DFT results

KLaSe2 in #123, spin-unpolarized by r²SCAN -> K0 40 GPa
CaPt5Sb in #166 by r²SCAN -> ΔHf -0.56 eV per atom
LaWN3 in R3c by r2SCANh -> calculated bandgap energy 2.09 eV; vs measured: band gap 1.2 eV (powder)
GaGd in #63 by r²SCAN -> ΔHf -0.70 eV per atom
Fe2Mn3O6 in #12 by r2SCAN+U+rVV10 -> density 5.17 g/cm3, energy relative to the most stable decomposition products 82 meV/atom
CuGaI4 in #7 by r2SCAN+rVV10 -> density 5.02 g/cm3, energy relative to the most stable decomposition products -22 meV/atom, E_coh 2.61 eV per atom
NaAlTiO4 in P21/m, no spin by r²SCAN -> K0 96 GPa
GaScTe3 in #156 by HSE06 -> calculated min. direct gap 0.76 eV
BrFe2Y2 in #194 by r²SCAN -> mean atomic volume 21.7 Å3/atom
Li2SiTeO6 in Pnn2 by HSE06 -> calculated min. direct gap 4.88 eV
CSn3Ti5 in #193 by r²SCAN -> density 6.61 g/cm3, energy relative to the most stable decomposition products 9 meV/atom, E_coh 5.10 eV per atom, total density of states (TDOS) at EF 0.73 per eV per atom
zinc tantalate in #149 by r2SCAN+rVV10 -> ΔHf -2.79 eV per atom
BaPtSi in P213 by r²SCAN -> total magnetic moment per atom 0.00 μB per atom
B2ReTa2 in #127 by PBE -> ΔHf -0.70 eV per atom
AcNi2Sn2 in #11 by PBEsol -> ΔHf -0.56 eV per atom
CuFrNpTe3 in #65 by r2SCAN+rVV10 -> total magnetic moment per atom 0.00 μB per atom
CsLi2AsS4 in I-42m by r2SCAN+rVV10 -> total magnetic moment per atom 0.00 μB per atom
Zr2NiRh5B in I4mm by r²SCAN -> ΔHf -0.83 eV per atom
Cl4NiPd in #11 by r2SCAN+U+rVV10 -> mean atomic volume 22.4 Å3/atom
Ta6FeNi2 in I4/mcm by r²SCAN -> modulus of elasticity in shear 74.5 GPa, E-modulus 202 GPa
NiY in #194 by PBE -> total magnetic moment per atom 0.00 μB per atom
lithium metaborate in #33 by HSE06 -> calculated bandgap energy 10.13 eV; vs measured: LiBO2 (P21/c): optical gap 7.56 eV (vacuum-UV transmission cutoff)
F6InNaNi in #149 by r2SCAN+U -> ΔHf -2.69 eV per atom
CsI5Sn2 in #140 by HSE06 -> calculated bandgap energy 2.06 eV